DFT results

1. Sc3ZnAlIn (space group I4/mmm): BEEF-vdW formation energy -0.40 eV per atom
2. rhombohedral Ti4WV3C4 (space group #160): r2SCAN density of states within about 0.4 eV of the Fermi energy 0.771 states/eV per atom
3. Ag2ScBO4 (space group I-4): SevenNet-0 (machine-learned potential) (remark: without LO-TO splitting) top zone-centre optical mode 829 cm^-1
4. rhombohedral Ge3Si2 (space group #166): r2SCAN lowest zone-centre optic mode frequency (negative when imaginary) 56.23 cm^-1
5. Sr3Au2Mg2P4 (space group P-3m1): PBEsol formation energy -0.97 eV per atom
6. orthorhombic CaAg4P2 (space group #65), under biaxial strain of -1.6% in the (001) plane: HSE06 atomic volume 18.2 Å³/atom
7. Ga3Al5P8 (space group R3m): r2SCAN formation energy -0.66 eV per atom
8. cubic WV2 (space group #227), in the unit cell of TaV2: HSE06 computed bandgap 0.00 eV
9. monoclinic WO3 (space group P21/c), -3% uniaxial strain along [100]: B3LYP (remark: doubtful) atomic volume 14.2 Å³/atom; vs lab value: unstrained WO3 (P21/c): volume = 13.22 Å³/atom (diffraction)
10. Ti3S2Se4 (space group P3m1): rVV10 formation energy -1.21 eV per atom
11. orthorhombic Fr2CuAgTiSe4 (space group #21): HISS+SOC computed lowest direct bandgap 3.119 eV, hole conductivity effective mass (directional harmonic mean) 0.780 m0, Voigt–Reuss–Hill shear modulus 14.82 GPa, Young's modulus (Voigt–Reuss–Hill average) 36.96 GPa, Poisson's ratio (Voigt–Reuss–Hill average) 0.247, longitudinal acoustic velocity (polycrystalline average) 2.731 km/s
12. tetragonal PbSe2 (lead diselenide) (space group #140), P = 1.5 GPa: LDA (remark: without LO-TO splitting) top zone-centre optical mode 263 cm^-1
13. tetragonal MgC2 (magnesium acetylide) (space group #136), under biaxial strain of -0.8% in the (110) plane: sX-LDA computed bandgap 3.35 eV
14. tetragonal LaPtIn3 (space group #107), under biaxial strain of -1% in the (001) plane: HSE06 atomic volume 24.8 Å³/atom
15. C40 VSi2 (space group P6222), +1% biaxial strain in the (11-20) plane: PBEsol lowest zone-centre optic mode frequency (negative when imaginary) 156.4 cm^-1
16. tetragonal Pt8NiAu (space group #83): r2SCAN calculated density 19.89 g/cm3, nearest-neighbor distance averaged over all atoms 2.697 Å, cell length a 6.216 Å, unit-cell edge length c 3.925 Å, mean nearest-neighbour (NN) distance of gold for a coordination number of 12 2.825 Å, mean nearest-neighbour (NN) distance of nickel for a coordination number of 12 2.727 Å
17. 2H-tungsten diselenide, under biaxial strain of +3% in the (0001) plane: rVV10 energy difference ΔE with respect to the unstrained lattice 23.09 meV atom⁻¹, average in-plane stress (tensile positive) 5.508 GPa
18. monoclinic Sr2AlTaO6 (strontium aluminum tantalate) (space group #12): MACE-MPA-0 (machine-learned potential) formation energy -3.23 eV per atom
19. monoclinic CaAsPN4 (space group #9): optB88-vdW (remark: doubtful: it includes the strain energy of another functional's geometry) E_mix (ref. CaP2N4 and CaAs2N4, both Cc) 13.85 meV atom⁻¹
20. hexagonal LaPtSn (space group #187), -3.6% biaxial strain in (11-20), no Poisson relaxation: HSE06 (remark: without LO-TO splitting) top zone-centre optical mode 199 cm^-1
21. Ge6SiC (space group P3m1), +0.75% biaxial strain in the (0001) plane: LDA density of states within about 0.2 eV of the Fermi energy 0.090 states/eV per atom
22. Nb4Rh4Bi3Sb (space group P-43m): r2SCAN density of states within about 0.4 eV of the Fermi energy 0.746 states/eV per atom, degree of spin polarisation around E_F 70.40 %, maximum zone-centre phonon frequency ω_max of the modelled cell 221.1 cm^-1, max. atomic spin moment m_s 1.526 μB, E_mix (ref. NbRhSb and NbRhBi, both F-43m) -5.957 meV atom⁻¹
23. monoclinic MgGeO3 (magnesium metagermanate) (space group #11): r2SCAN+D3(BJ) lowest zone-centre optic mode frequency (negative when imaginary) 96.90 cm^-1
24. tetragonal BeZnTe2 (space group #122): PBEsol elastic modulus C33 82.31 GPa, elastic modulus C44 40.16 GPa, Poisson's ratio (Voigt–Reuss–Hill average) 0.261, longitudinal acoustic velocity (polycrystalline average) 4.192 km/s, polycrystalline transverse sound velocity 2.386 km/s, Debye characteristic temperature from elastic data 270.9 K